Simulation summary

[HSE] CoMg₁₃ (C2/m, #12), neutral vacancy on the magnesium sublattice (site 1 of 5), periodic cell with 28 atoms: DOS within ~0.4 eV of EF = 0.343 states/eV per atom
[HSE] AlTi₂Zn(110) surface (P4/mmm, #123), 9.9 Å thick layer: theoretical VBM–CBM gap = 0.00 eV
[HSE] In3Ga2Sb5 (Cm), neutral Sb vacancy (next to 1 Ga and 3 In), 30-atom cell: theoretical width of the largest electronic gap close to EF = 0.274 eV, theoretical highest occupied to lowest unoccupied eigenvalue gap = 0.000 eV
[r2SCAN+SOC] ZrWN2 (P-6m2): DOS within ~0.4 eV of EF = 0.362 states/eV per atom
[HSE] B₂CPt₂Th (I4/mmm, #139): theoretical VBM–CBM gap = 0.00 eV [measured: band gap 0 eV (a metal, no gap)]
[GGA-PBEsol] ordered Cd₀.₈Zn₀.₂Se₀.₂Te₀.₈(010) surface (Cm, #8), 8.9 Å thick layer: electron affinity = 3.88 eV
[BLYP] MoPd₂(112̄0) surface (R3̄m, #166), 11.0 Å thick layer: DOS within ~0.2 eV of EF = 0.896 states/eV per atom
[GGA-PBEsol] Cu2Al3 (P-3m1), As substituting for Cu, 1 in 12 (remark: doubtful): substitution energy = 1.27 eV
[HSE] Ag₂HgSe₂SiTe₂ (C2, #5), aluminum atom occupying a mercury lattice site, 1 out of 4: theoretical width of the largest electronic gap close to EF = 0.476 eV, theoretical highest occupied to lowest unoccupied eigenvalue gap = 0.000 eV
[MS1] ordered Ta₀.₂₅Nb₀.₇₅S₂ (Immm, #71) (remark: doubtful: it includes the strain energy of another functional's geometry): formation energy from the elements = -0.85 eV per atom
[r²SCAN] H₆LiNa₂Rh (Fm3̄m, #225), neutral vacancy on the sodium sublattice, relative to the pure elements, supercell of 40 atoms: formation enthalpy = 4.16 eV
[HSE] Nb2MnSi2 (P4/mbm), (100) surface, 12.6 Å film (remark: not the ground state): net spin moment = 0.66 μ_B/atom
[MGGAC] lanthanum titanium trioxide (LaTiO₃) (C2/m, #12), (001) slab, 5.8 Å thick layer: theoretical Eg (direct) = 0.518 eV [measured: bulk LaTiO3 (orthorhombic perovskite, Pnma): band gap 0.2 eV (Mott gap)]
[HSE12s] Au3Ag2In (P-6m2), (11-20) surface, 8.9 Å film: DOS within ~0.2 eV of EF = 0.306 states/eV per atom
[HSE12s] As₄Fe(010) surface (C2/m, #12), 11.2 Å thick layer (remark: doubtful: it includes the strain energy of another functional's geometry): γ_surf = 0.33 J/m^2
[GGA-PBEsol] Rb2PdF3Br (Amm2), (110) surface, 5.4 Å film (remark: doubtful: the cells may differ in a second way, such as a distortion that only some of them made, so their differences needn't come from the stated change): electron affinity = 3.44 eV
[HSEsol] GaN₆Sc₅(010) surface (C2/m, #12), 9.4 Å thick layer: theoretical Eg (direct) = 2.152 eV
[GGA-PBEsol] MoSiV₂ (Ama2, #40): frequency of the lowest Γ-point optical mode (negative values denote imaginary frequencies) = 189.8 cm^-1
[r²SCAN] ordered Sc₀.₂₅In₀.₂₅Al₀.₅N (C2/m, #12), lead atom occupying an aluminum lattice site, 1 out of 8: substitution energy = 7.20 eV
[r2SCAN+rVV10] CoCu₂S₈Ti₃ (R3̄m, #166), phosphorus atom occupying a sulfur lattice site (next to 1 Cu and 3 Ti), 1 out of 16: DOS within ~0.4 eV of EF = 0.327 states/eV per atom, spin polarization near the Fermi level = 30.99 %, net spin magnetic moment per cell = 0.855 μ_B, maximum local spin moment = 0.584 μ_B
[r²SCAN] O₅TiW(010) surface (Cm, #8), 9.4 Å thick layer: theoretical VBM–CBM gap = 1.47 eV
[EAM (force field)] AgCu₄Ni₂Pt (Pmm2, #25): bulk modulus B0 = 109 GPa
[r²SCAN] Ta₈V(110) surface (I4/mmm, #139), 13.8 Å thick layer: work function Φ = 4.84 eV
[vdW-DF-cx] MnFe3Co2 (Cmmm) (remark: doubtful: it includes the strain energy of another functional's geometry): formation energy from the elements = 0.02 eV per atom
[GGA-PBEsol] BaLaNiO₆Ru(100) surface (I4̄, #82), 11.1 Å thick layer (remark: doubtful: two programs disagree under PBEsol): net spin moment = 0.39 μ_B/atom
[r2SCAN+SOC] AgBa₄Ca (P4/mmm, #123) (remark: doubtful: it includes the strain energy of another functional's geometry): formation energy from the elements = -0.06 eV per atom
[r²SCAN] MgPbPd₄SnY (C2/m, #12): mass density = 9.664 g/cm3, ⟨dNN⟩ = 2.777 Å, lattice parameter along the a axis = 15.73 Å, b-axis length = 4.684 Å, lattice parameter c = 8.178 Å, angle between the a and c axes of the conventional cell = 99.55 deg
[mBEEF] Ag₂SeTe₂(100) surface (C2/m, #12), 6.9 Å thick layer (remark: doubtful: it includes the strain energy of another functional's geometry): γ_surf = 0.35 J/m^2
[PBE0] K2NiF4-type barium orthostannate, lithium atom occupying a tin lattice site, 1 out of 5: theoretical width of the largest electronic gap close to EF = 2.950 eV, theoretical highest occupied to lowest unoccupied eigenvalue gap = 0.000 eV, net spin magnetic moment per cell = 3 μ_B, maximum local spin moment = 0.839 μ_B
[HSE] HfNbPd (P4/nmm), (100) surface, 6.8 Å film (remark: doubtful: it includes the strain energy of another functional's geometry): γ_surf = 2.25 J/m^2
[r²SCAN] Mo₄V₃ (R3̄, #148): lattice parameter along the a axis = 11.52 Å, lattice parameter c = 5.304 Å
[DFT-LDA] Hg2Zn3Se2Te3 (R3m), (11-20) surface, 6.5 Å film (remark: doubtful: it includes the strain energy of another functional's geometry): γ_surf = 0.37 J/m^2